First-principles data

Crystal & Space group & System & Method & Remark & Result & measured \\
\hline
Sr$_{2}$AgCuS$_{4}$ & C2/m, No. 12 & - & r2SCAN0+SOC & - & calculated smallest valence-to-conduction band gap at the same k-point 2.061 eV & - \\
LaAuSe2 & Pnnm & - & TPSSh & - & calculated smallest valence-to-conduction band gap at the same k-point 2.259 eV & - \\
H2As2ZrO6 & P-3m1 & - & r2SCANh & - & calculated smallest valence-to-conduction band gap at the same k-point 5.848 eV & - \\
KGaSe2 & C2/c & - & r2SCANh & - & calculated smallest valence-to-conduction band gap at the same k-point 3.519 eV & - \\
LiCaCoH6 & F-43m & -2% biaxial strain in the (110) plane & DFT (PBEsol) & - & calculated smallest valence-to-conduction band gap at the same k-point 1.851 eV & - \\
LuInOSe$_{2}$ & P4/nmm, No. 129 & - & hybrid DFT (HSE06) & - & calculated smallest valence-to-conduction band gap at the same k-point 1.483 eV; G$_{H}$ 31.47 GPa; Hill-averaged Young's modulus 83.44 GPa; Hill-averaged Poisson ratio 0.326; polycrystalline longitudinal sound velocity 4.047 km/s; speed of sound (shear waves, polycrystal) 2.057 km/s & - \\
boron nitride (BN) & Fmm2, No. 42 & 0.5 GPa & evGW0@r2SCAN & - & calculated smallest valence-to-conduction band gap at the same k-point 6.667 eV & BN (hexagonal (h-BN), P63/mmc): smallest direct gap 6.45 eV (film, doped, 300 K, photocurrent excitation spectroscopy) \\
aluminum sulfide (Al$_{2}$S$_{3}$) & Pbcn, No. 60 & - & SCAN+rVV10 & - & calculated smallest valence-to-conduction band gap at the same k-point 3.368 eV & Al2S3 (α, P61): band gap 4.1 eV (300 K) \\
Cd$_{4}$SbAsBr$_{2}$ & I$\bar{4}$, No. 82 & cell parameters taken from Cd$_{4}$SbAsI$_{2}$ & v2-sregTM & - & calculated smallest valence-to-conduction band gap at the same k-point 0.799 eV & - \\
RbY$_{2}$InS$_{4}$ & P$\bar{6}$m2, No. 187 & - & DFT (LDA) & - & calculated smallest valence-to-conduction band gap at the same k-point 1.926 eV & - \\
15R-silicon carbide & - & +1.6% (11$\bar{2}$0) biaxial strain, out-of-plane dimension fixed & DD-PBE0 & - & calculated smallest valence-to-conduction band gap at the same k-point 4.204 eV & unstrained SiC (cubic, F-43m): smallest direct gap 6.0 eV (300 K) \\
AlInN2 & Pmn21 & - & sX-LDA & - & calculated smallest valence-to-conduction band gap at the same k-point 1.772 eV & Al0.5In0.5N (alloy, wurtzite, P63mc): optical gap 2.56 eV (film, sputtered on sapphire, degenerate n-type 10^20-10^21 cm-3, Burstein-Moss shifted) \\
magnesium nitride (Mg$_{3}$N$_{2}$) & R$\bar{3}$c, No. 167 & 4 GPa & DD-RSH-CAM & - & calculated smallest valence-to-conduction band gap at the same k-point 2.751 eV & Mg3N2 (anti-bixbyite, Ia-3) at ambient pressure: band gap 2.8 eV \\
Rb$_{2}$BaSn$_{2}$Te$_{4}$ & C2/m, No. 12 & cell parameters taken from Cs$_{2}$BaSn$_{2}$Te$_{4}$ & DFT (r2SCAN) & - & calculated smallest valence-to-conduction band gap at the same k-point 0.945 eV & - \\
ordered Si$_{0.5}$Ge$_{0.5}$ & P$\bar{4}$m2, No. 115 & - & GFN1-xTB (tight binding) & doubtful: the gap is so narrow that the bands may be crossed or inverted & calculated smallest valence-to-conduction band gap at the same k-point 0.143 eV & - \\
Al$_{3}$PO$_{7}$ & R3m, No. 160 & - & r2SCAN+rVV10 & - & calculated smallest valence-to-conduction band gap at the same k-point 6.340 eV & - \\